DFT results

compound & space group & case & method & remark & ionization energy [eV] & experiment \\
\hline
orthorhombic LaYO3(100) & Pnma, orthorhombic & thickness t = 9.1 Å & PBEsol & - & 5.23 & - \\
SrTl2O2 & R-3m & sheet, 3 layers & vdW-DF-cx & - & 4.76 & - \\
RbVCl6(010) & C2/m, monoclinic & thickness t = 6.9 Å & HSE06 & - & 8.02 & - \\
BaAlSnH(11-20) & P3m1, trigonal & thickness t = 9.1 Å & r2SCAN+rVV10 & - & 3.98 & - \\
AcScTeO6(11-20) & P312, trigonal & thickness t = 8.0 Å & r2SCAN & - & 6.82 & - \\
Cs2NaVO4(010) & P2_1/m, monoclinic & thickness t = 6.1 Å & PBEsol & - & 4.77 & - \\
BiAlO3(001) & Pcca, orthorhombic & thickness t = 4.9 Å & SOGGA & - & 4.77 & - \\
AgNbSe3(100) & Cmcm, orthorhombic & thickness t = 3.5 Å & PBEsol & - & 5.73 & - \\
SrS2(010) & C2/c, monoclinic & thickness t = 9.0 Å & PBEsol & - & 4.49 & - \\
Rh2O3(II)-type In2O3(010) & - & thickness t = 5.5 Å & LDA & - & 6.67 & In2O3 (Ia-3): ionisation energy = 8.15 eV \\
CrAsSe(001) & P2_13, cubic & thickness t = 6.0 Å & r2SCAN & - & 4.99 & - \\
Ba2CuGe2O7 & P-421m & (100) surface, 8.5 Å film & PBEsol+U & - & 3.84 & - \\
BaMg2S3(010) & Immm, orthorhombic & thickness t = 12.9 Å & HSE06 & - & 5.35 & - \\
In5NP3As & Cm & (010) surface, 8.1 Å film & HSE06 & - & 5.71 & - \\
ZrP2O6F2 & P-3m1 & sheet, 2 layers & r2SCAN+D3(BJ) & - & 8.36 & - \\
Cs2AgBiCl6(100) & I4/m, tetragonal & thickness t = 3.8 Å & PBEsol & - & 5.09 & Cs2AgBiCl6 (Fm-3m): ionisation energy = 6 eV (film, UPS) \\
SrGeF & - & (11-20) thin film, ca. 8 Å thick, in the ordered crystal's own setting, outermost Ge sites occupied by Si & HSE06 & doubtful & 3.47 & - \\
TlCdBr3(001) & Pnma, orthorhombic & thickness t = 22.8 Å & WC & - & 6.18 & - \\
ZrSnO4(100) & I-4m2, tetragonal & thickness t = 9.9 Å & HSE06 & - & 7.48 & - \\
SnGeSSe3 & P2_1/m, monoclinic & two-dimensional (2D) nanosheet, thickness of 2 layers & rVV10 & - & 5.96 & - \\
Hf3PtSe8 & C2/m, monoclinic & two-dimensional (2D) nanosheet, layer count 1 & LDA & - & 5.47 & - \\
CaInBr3 & - & (010) thin film, thickness ~14 Å, Li replacing the outermost In atoms & HISS+SOC & - & 6.66 & - \\
Pb2Bi2S5 & P-3m1, trigonal & two-dimensional (2D) nanosheet, layer count 1 & LAK & - & 6.40 & - \\
MgLu2TiO6(11-20) & R-3, rhombohedral & thickness t = 10.9 Å & r2SCAN & - & 6.33 & - \\